Q: What does r2SCAN+rVV10 give for RbIr4Al3Sb (rubidium iridium aluminum antimonide) (space group P4/nmm)?
A: The volume is 18.2 Å³/atom.

Task: estimate the r2SCAN+U result for TlNi2GeVO7 (space group R-3).
Answer: volume 13.1 Å³/atom

Task: estimate the r²SCAN result for intermetallic NbIr3 (space group Pm-3m).
Answer: volume 14.8 Å³/atom
When it is measured, the volume is 14.72 Å³/atom (diffraction).

Q: What does r²SCAN give for Mn2FeOs2Ir (space group P4/mmm)?
A: The volume is 13.3 Å³/atom.

Task: estimate the r²SCAN result for ZrOsB (space group Pmma).
Answer: volume 13.4 Å³/atom

Task: estimate the r²SCAN result for Mn4Pd9In3 (space group I4/mmm).
Answer: volume 15.8 Å³/atom

Task: estimate the r2SCAN+rVV10 result for Li2GaC3 (lithium gallium carbide) (space group P-3m1).
Answer: volume 11.3 Å³/atom

Q: What does HSE give for ScAl3N4 (space group P3m1)?
A: The volume is 10.9 Å³/atom.

Q: What does r2SCAN+rVV10 give for MgBe2Se3 (space group Imm2)?
A: The volume is 19.7 Å³/atom.

Task: estimate the r2SCAN+rVV10 result for CsInSb (cesium indium antimonide) (space group C2/m).
Answer: volume 37.4 Å³/atom

Task: estimate the r²SCAN result for CsCa2Cu9As5 (cesium calcium copper arsenide) (space group P-6m2).
Answer: volume 18.0 Å³/atom

Q: What does r2SCAN+rVV10 give for La3BiTe3 (lanthanum bismuth telluride) (space group P2_13)?
A: The volume is 32.6 Å³/atom.